Q: What does r2SCAN meta-GGA give for GeSO3 (P2_1/m)?
A: The calculated band gap is 3.8 eV.

Q: What does GW (G₀W₀@PBE) give for elpasolite cesium sodium lanthanum chloride?
A: The calculated band gap is 7.7 eV.

Task: estimate the WC result for NaLiCl2 (P4/mmm).
Answer: calculated band gap 5.4 eV

Task: estimate the SCAN result for ZrMn6Al3As3 (P-6m2) ((0001) plane strained biaxially by +4.5%, remaining dimensions unchanged).
Answer: calculated band gap 0.0 eV

Q: What does r2SCAN meta-GGA give for Zn3TlPAs2 (P-6m2)?
A: The calculated band gap is 0.0 eV.

Q: What does r2SCAN meta-GGA give for InGaSe3 (C2/m) (lattice parameters set to InGaS3 values)?
A: The calculated band gap is 0.4 eV.

Task: estimate the r2SCAN meta-GGA result for W3MoSe6Te2 (P3m1).
Answer: calculated band gap 0.7 eV

Task: estimate the DFT-LDA result for Li4BaMgSi2 (Pmm2) (biaxially strained by -1.2% in the (100) plane).
Answer: calculated band gap 0.0 eV

Q: What does HSE06 hybrid DFT give for Rb2As3 (Fmmm)?
A: The calculated band gap is 0.9 eV.

Q: What does DFT-LDA give for Sn2HfS5Se (P3m1)?
A: The calculated band gap is 0.5 eV.

Q: What does LAK give for SrMgOS (R3m) (12 GPa)?
A: The calculated band gap is 3.3 eV.

Task: estimate the rSCAN result for IrCoAl2 (P4/mmm) (+1% uniaxial strain along [110]).
Answer: calculated band gap 0.0 eV

Q: What does DFT-LDA give for MgHgSe2 (P-4m2)?
A: The calculated band gap is 0.4 eV.

Q: What does DFT (PBEsol) give for LaLuO3 (P63/mmc)?
A: The calculated band gap is 3.1 eV.
In the lab, LaLuO3 (Pnma) shows an optical gap of 5.6 eV (at an unstated temperature, on a single crystal).

Q: What does GW (G₀W₀@PBE) give for WMoTe4 (P-6m2) (biaxially strained by +1.5% in the (0001) plane)?
A: The calculated band gap is 1.0 eV.

Task: estimate the vdW-DF-cx result for 4H-gallium mononitride (input structure in space group P63mc).
Answer: calculated band gap 1.3 eV
Experiment gives GaN (wurtzite, P63mc) a band gap of 3.45 eV (298 K).

Q: What does r²SCAN0 give for rutile-type iron difluoride (+0.5% strain applied along the [001] axis)?
A: The calculated band gap is 4.7 eV.

Q: What does GW (G₀W₀@PBE) give for KNaLi2Se2 (P4mm) (+2% biaxial strain in the (001) plane, other dimensions held)?
A: The calculated band gap is 3.5 eV.

Q: What does r2SCAN meta-GGA give for a sheet of WMoO6?
A: The calculated band gap is 1.6 eV.

Q: What does HSE06@PBE give for MgZn3O4 (Amm2) (-2% uniaxial strain along [010])?
A: The calculated band gap is 3.0 eV.
Measurements on MgZn3O4 (alloy, P63mc) find a band gap of 3.83 eV (film, optical absorption).

Task: estimate the DFT (PBEsol) result for TiSi3C4 (P3m1) (biaxially strained by +0.8% in the (0001) plane).
Answer: calculated band gap 0.8 eV

Task: estimate the DFT-LDA result for rock-salt silver monochloride (Fm-3m) (NaCl-type starting structure).
Answer: calculated band gap 0.6 eV
As measured, AgCl (Fm-3m) has a band gap of 3.27 eV (indirect).

Task: estimate the mBJ result for gamma-trisilicon tetranitride (Fd-3m) (biaxially strained by -0.8% in the (001) plane).
Answer: calculated band gap 4.7 eV
In the lab, unstrained Si3N4 (c (cubic), Fd-3m) shows a band gap of 4.8 eV.

Q: What does DFT-LDA give for GeTiO4 (Cmmm) (lattice parameters set to GeSiO4 values)?
A: The calculated band gap is 1.4 eV.

Task: estimate the HSE06@PBE result for MgZnSnO4 (Imma) (+3% biaxial strain in the (001) plane).
Answer: calculated band gap 3.3 eV

Q: What does PBEsol0 give for InAlN2 (P3m1) (lattice parameters set to GaAlN2 values)?
A: The calculated band gap is 3.3 eV.
In experiments on Al0.5In0.5N (alloy, wurtzite, P63mc), the optical gap is 2.56 eV (film, sputtered on sapphire, degenerate n-type 10^20-10^21 cm-3, Burstein-Moss shifted).

Q: What does PBE+D3(BJ) give for CuInI4 (P-3m1) (+2.4% biaxial strain in the (0001) plane)?
A: The calculated band gap is 0.0 eV.

Task: estimate the GFN1-xTB (tight binding) result for hexagonal boron nitride (-3% strain applied along the [11-20] axis).
Answer: calculated band gap 3.5 eV
Experimentally, unstrained BN (hexagonal, P63/mmc) has a band gap of 6.4 eV (approximate).

Q: What does GW (G₀W₀@PBE) give for ScTaO4 (I-4m2)?
A: The calculated band gap is 4.2 eV.

Task: estimate the HSE06 hybrid DFT result for BiSb3Se3Te3 (R3m) (remark: doubtful: the step to a band edge, which was taken from another method's bands, may not hold here).
Answer: calculated band gap 0.3 eV

Q: What does AM05 give for Cu3Au-type HfRh3 (biaxially strained by -3.6% in the (001) plane)?
A: The calculated band gap is 0.0 eV.
Measurements on unstrained HfRh3 (Cu3Au type, Pm-3m) find a band gap of 0 eV (a metal, no gap).

Q: What does HSE06 hybrid DFT give for LiGaMo2O8 (P-1) ((010) plane strained biaxially by -3.6%, remaining dimensions unchanged)?
A: The calculated band gap is 4.6 eV.